First-principles data

According to optB88-vdW, As in Pm-3m has an average volume per atom of 21 Å³ per atom. Experimentally, As (R-3m) has a volume of 21.33 Å³/atom (78 K, diffraction).